CaInSbSe in R3m by DFT-PBEsol (remark: without LO-TO splitting) → highest optical phonon frequency at Γ 218 1/cm
CO2 in Pa-3, No. 205, pressure: 1 GPa by r2SCAN+D3(BJ) (remark: without LO-TO splitting) → highest optical phonon frequency at Γ 2401 1/cm [observed: CO2 (alpha-CO2 (cubic), Pa-3): highest zone-centre phonon 2344 cm⁻¹ (film, 65 K, infrared transmission spectroscopy)]
C6H3F3 in C2/c, No. 15, pressure: 4.5 GPa by r2SCAN+D3(BJ) (remark: without LO-TO splitting) → highest optical phonon frequency at Γ 3301 1/cm
Cr4Ru in I4/m, No. 87 by MACE-MPA-0 (machine-learned potential) (remark: without LO-TO splitting) → highest optical phonon frequency at Γ 249 1/cm
MgY2Ni4Sn3 in P-4m2, No. 115 by PET-OMat-S (machine-learned potential) (remark: without LO-TO splitting) → highest optical phonon frequency at Γ 289 1/cm
Hf3CoO in Cmcm, No. 63 by PET-OMat-S (machine-learned potential) (remark: without LO-TO splitting) → highest optical phonon frequency at Γ 407 1/cm
NbAu in Pnma, No. 62 by PET-OMat-S (machine-learned potential) (remark: without LO-TO splitting) → highest optical phonon frequency at Γ 196 1/cm
Gd3O in P6322 by DFT-r2SCAN (remark: without LO-TO splitting) → highest optical phonon frequency at Γ 293 1/cm
Ta2Ru5Co in P4/mmm, No. 123 by PET-OMat-S (machine-learned potential) (remark: without LO-TO splitting) → highest optical phonon frequency at Γ 202 1/cm
Ca3Nb2TiO9 in P-3m1 by DFT-PBEsol (remark: without LO-TO splitting) → highest optical phonon frequency at Γ 792 1/cm
CaSn2 in R-3m, No. 166 by PET-MAD-S 1.6 (machine-learned potential) (remark: without LO-TO splitting) → highest optical phonon frequency at Γ 178 1/cm
Ca2Ni6GaC in R-3m, No. 166 by MACE-MPA-0 (machine-learned potential) (remark: without LO-TO splitting) → highest optical phonon frequency at Γ 592 1/cm
C10H4Br2N4S4 in P21/c, No. 14, pressure: 4 GPa by r2SCAN+D3(BJ) (remark: without LO-TO splitting) → highest optical phonon frequency at Γ 3277 1/cm
TlNiInF6 in P312 by CHGNet 0.3.0 (machine-learned potential) (remark: without LO-TO splitting) → highest optical phonon frequency at Γ 456 1/cm
MnFe5Co6 in Cmmm, No. 65 by SevenNet-0 (machine-learned potential) (remark: doubtful: it relaxed to a cell whose proportions differ from the given one's by over 8%; without LO-TO splitting) → highest optical phonon frequency at Γ 228 1/cm
K4Na2AsBi in P-6m2, No. 187 by DFT-PBEsol (remark: without LO-TO splitting) → highest optical phonon frequency at Γ 167 1/cm